First-principles data

Cd₂Hg₂S₂TeSe (Pm, no. 6), +2.4% uniaxial strain parallel to [001] by PBE → cell parameter a 7.611 Å, cell parameter along the b axis 4.335 Å, length of lattice vector c 7.795 Å, mass density 6.193 g cm⁻³, mean nearest-neighbour distance 2.645 Å, minimum first-shell distance around Se 2.689 Å
CoNi₄Si₁₀ (Immm, no. 71), biaxially strained by +2% in the (010) plane by PBEsol → mean atomic volume 13.0 Å3/atom
SrCa₂F₆ (P3̄m1, no. 164) by PBEsol → calculated direct band gap 7.211 eV
HfMn₆Sn₆ (P6/mmm, no. 191), ferromagnetic configuration by MS2 → calculated Eg 0.00 eV
SnO, freestanding sheet, +6% in-plane biaxial strain by PBEsol → conduction band minimum below the vacuum level 2.95 eV
MgS (P63mc), -2.4% biaxial strain in the (0001) plane by PET-OMAD-S+D3(BJ) (machine-learned potential) → mean atomic volume 21.3 Å3/atom [expt.: unstrained MgS (Fm-3m): volume 17.61 Å³/atom (diffraction)]
Si2N2O (Cmc21), at 8 GPa by PET-OMAD-S (machine-learned potential) (remark: without LO-TO splitting) → top zone-centre optical mode 1060 1/cm
NbWTi₂O₈ (Immm, no. 71) by MACE-MPA-0 (machine-learned potential) (remark: doubtful: it relaxed to a cell whose proportions differ from the given one's by over 8%) → mean atomic volume 11.6 Å3/atom
CsRbLu₂Se₄ (P1̄, no. 2), C2/m ordering by SevenNet-l3i5 (machine-learned potential) → mean atomic volume 31.0 Å3/atom
InBN₂ (R32, no. 155), at p = 12 GPa by LDA → calculated Eg 0.00 eV
bcc Ni, at p = 10 GPa by r2SCAN → DOS near EF (about ±0.2 eV) 1.595 states/eV per atom, average vF 3.325 10⁵ m/s
cubic ZrO₂ (Fm3̄m, no. 225) by PBE+rVV10L → mean atomic volume 11.1 Å3/atom [expt.: volume 11.34 Å³/atom (diffraction)]